{"formula": "LiLu2Ir", "sg": "Fm-3m", "xc": "r2SCAN", "formation enthalpy [eV/atom]": -0.69}
{"formula": "Zn-doped (10^19.3 cm⁻³) GaAs alloyed with 25% GaP and grown at 1000 °C with an anion share of 0.6", "xc": "HSE (33% exact exchange) defect energies in mass action", "log10 of the hole concentration in cm⁻³": 19.15, "base-10 logarithm of the equilibrium solubility in cm⁻³": 20.19, "thermodynamic supersaturation [eV]": -0.437}
{"formula": "β1-NiZn(100)", "case": "without spin polarization", "xc": "PBE", "surface energy [J m⁻²]": 1.72}
{"formula": "monoclinic KLaSiSe4", "sg": "P2_1, #4", "case": "interstitial H atom", "xc": "the study of a defect (r²SCAN+rVV10, against HSE06's band edges)", "formation energy of the defect with the Fermi level at mid-gap, under growth conditions that favour it [eV]": 1.82, "ΔE_form(H_i, q = +1) at the VBM [eV]": 0.33}
{"formula": "tetragonal CaIF", "sg": "P4/nmm, #129", "xc": "r2SCAN", "magnetization M [μB per atom]": 0.00}
{"formula": "trigonal YCu2PbP2(0001)", "sg": "P-3m1, #164", "xc": "r2SCAN", "surface energy [J m⁻²]": 0.37}
{"formula": "orthorhombic Er3Cu4Ge4(011)", "sg": "Immm, #71", "xc": "r2SCAN", "remark": "on (011), nearest to Er and Ge", "r2SCAN activation energy for H2 dissociation from the gas phase [eV]": 0.25, "H2 dissociation barrier relative to the adsorbed molecule at the r2SCAN level [eV]": 0.50, "r2SCAN transition-state energy for H2 dissociation [eV]": 0.25}
{"formula": "YBi3O4Cl4", "sg": "Pmm2", "xc": "r²SCAN+D4", "formation enthalpy [eV/atom]": -1.99}
{"formula": "rhombohedral TbAl2C2H", "sg": "R-3m, #166", "xc": "r2SCAN", "weighted surface energy γ̄ (Wulff shape) [J m⁻²]": 0.83, "proportion of the equilibrium particle surface occupied by the dominant facet type [%]": 54, "particle flatness (Wulff model)": 2.32, "elongation of the crystal's equilibrium form": 1, "sphericity Ψ of the equilibrium particle shape": 0.76, "ΔE_f (5 nm particle) [eV/atom]": -0.322}
{"formula": "half-Heusler zirconium nickel tin(100)", "sg": "F-43m, #216", "case": "without spin polarization", "xc": "r²SCAN+rVV10", "surface energy [J m⁻²]": 2.21}
{"formula": "tetragonal Li2EuSiS4", "sg": "I-42m, #121", "xc": "r2SCAN", "formation enthalpy [eV/atom]": -1.56}
{"formula": "C-doped GaAs (10^15.5 cm⁻³) grown at 550 °C with an anion share of 0.42", "xc": "VASP (PBEsol)", "log10 of the hole concentration in cm⁻³": 16.42, "thermodynamic supersaturation [eV]": 0.778}
{"formula": "monoclinic Hf3NbN5", "sg": "Cm, #8", "xc": "r2SCAN", "formation enthalpy [eV/atom]": -1.68}
{"formula": "orthorhombic BaSbO2Cl", "sg": "Cmcm, #63", "xc": "r²SCAN+rVV10", "atomic volume [Å^3/atom]": 20.6, "experimental value": "volume 20.63 Å³/atom (diffraction)"}
{"formula": "orthorhombic Ge3O5F2", "sg": "Immm, #71", "xc": "r²SCAN+rVV10", "magnetization M [μB per atom]": 0.00}
{"formula": "tetragonal BeWO4 (beryllium tungstate)", "sg": "I-4, #82", "xc": "rev-vdW-DF2", "density [g/cm3]": 3.66, "decomposition energy ΔE_d (compound minus competing phases) [meV atom⁻¹]": 67}
{"formula": "orthorhombic HfIrSi(201)", "sg": "Pnma, #62", "xc": "r2SCAN", "surface energy [J m⁻²]": 2.48}
{"formula": "hexagonal NeArAs4O6", "sg": "P6/mmm, #191", "xc": "vdW-DF3-opt2", "atomic volume [Å^3/atom]": 19.6}
{"formula": "cubic CeNi4Cd", "sg": "F-43m, #216", "xc": "r2SCAN", "density [g/cm3]": 9.41, "decomposition energy ΔE_d (compound minus competing phases) [meV atom⁻¹]": -19, "atomization energy per atom [eV/atom]": 4.25, "DOS at E_F [per eV per atom]": 0.36}
{"formula": "+2% strained 3C-SiC(111) with a mixed 2:1 H/OH termination on its Si face", "xc": "PBEsol", "remark": "counted from the hydrogen-terminated face", "additional surface stress [N/m]": 0.0702}
{"formula": "GaP, doped with 10^16.9 cm⁻³ Mg, grown at 720 °C with anion share 0.5 and 10^−1 bar of hydrogen, annealed at 550 °C", "xc": "Our DFT code (r²SCAN)", "log10 of the hole concentration in cm⁻³": 16.88, "thermal ionisation energy of the acceptor [eV]": 0.0392, "thermodynamic supersaturation [eV]": -0.526}
{"formula": "orthorhombic SrRu2C2", "sg": "Fddd, #70", "xc": "r2SCAN", "formation enthalpy [eV/atom]": -0.07}
{"formula": "trigonal Li4Ni5O7", "sg": "P-3m1, #164", "xc": "r2SCAN", "density [g/cm3]": 5.28, "atomization energy per atom [eV/atom]": 4.55}
{"formula": "45 nm thick Si layer doped with 5×10²⁰ cm⁻³ As on a substrate with 6×10¹⁷ cm⁻³ In after annealing for 0.002 s at 1250 °C with the interstitial concentration multiplied by 5", "xc": "VASP (LDA)", "advance of the dopant front during drive-in [nm]": 3.09, "R_□ [Ω/sq]": 120, "profile slope at x_j [nm/decade]": 0.442, "activated dopant concentration at the surface [10¹⁹ cm⁻³]": 27.9}